DFT results

## Rh₂CuGe (#225)
r2SCAN+rVV10 results
calculated bandgap energy: 0.00 eV

## BaCa2O3 (Immm)
HLE17 results
calculated bandgap energy: 3.51 eV

## tetragonal BaPbO₃, +1% biaxial strain in the (100) plane
PBE0 results
calculated bandgap energy: 1.04 eV

## In₃GaSe₃S (#160)
HSE06+D3(BJ) results
calculated bandgap energy: 1.25 eV

## ZnHg₃S₄ (#38), on the lattice of ZnHg3Se4
hybrid DFT (HSE06) results
calculated bandgap energy: 0.73 eV

## AlB2As3 (I-4m2), at 5 GPa
hybrid DFT (HSE06) results
calculated bandgap energy: 1.26 eV

## Au₂SbAsS₄ (#1)
DD-RSH-CAM results
calculated bandgap energy: 1.54 eV

## CaSn₂As (#123)
hybrid DFT (HSE06) results
calculated bandgap energy: 0.00 eV

## B₂NP (#115), +1.6% biaxial strain in the (001) plane
HSE06@PBE results
calculated bandgap energy: 1.30 eV

## alpha-Sn, +1.6% uniaxial strain along [001]
hybrid DFT (HSE06) results
calculated bandgap energy: 0.00 eV
expt.: unstrained Sn (Fd-3m): band gap = 0 eV (at an unstated temperature)

## Ba₂LaRuO₆ (#148), -1.5% biaxial strain in the (0001) plane
DFT (PBEsol) results
remark: not the ground state; doubtful: the gap is so narrow that the bands may be crossed or inverted
calculated bandgap energy: 0.12 eV

## MgZn₄SeTe₄ (#44), on the lattice of CdZn4SeTe4
DFT (PBEsol) results
calculated bandgap energy: 1.28 eV

## ZrWMo₂Si₈ (#123)
HISS results
calculated bandgap energy: 0.00 eV

## Hf₄NiGe (#97)
PBEsol+DMFT results
calculated bandgap energy: 0.00 eV

## Ba₂GeSiN₄ (#82)
B3PW91 results
calculated bandgap energy: 3.92 eV

## SrCa₃Pt (#221)
LDA+SOC results
calculated bandgap energy: 0.00 eV

## RbAuS₂ (#47), on the lattice of KAuS2
TPSS results
calculated bandgap energy: 0.52 eV

## GaN (#160)
hybrid DFT (HSE06) results
calculated bandgap energy: 3.08 eV
expt.: GaN (wurtzite, P63mc): band gap = 3.44 eV (300 K)

## AgAlSiSe₄ (#82)
hybrid DFT (HSE06) results
calculated bandgap energy: 2.87 eV

## InGaPoSe2 (Cc)
DSH results
calculated bandgap energy: 2.16 eV

## TiPtSi (#62)
hybrid DFT (HSE06) results
calculated bandgap energy: 0.00 eV

## AgAcPb₂Se₄ (#139)
r2SCAN+SOC results
calculated bandgap energy: 0.21 eV

## ZnHgSe₂ (#8)
TPSSh results
calculated bandgap energy: 0.71 eV

## Ta2CSb (P63/mmc)
mBEEF results
calculated bandgap energy: 0.00 eV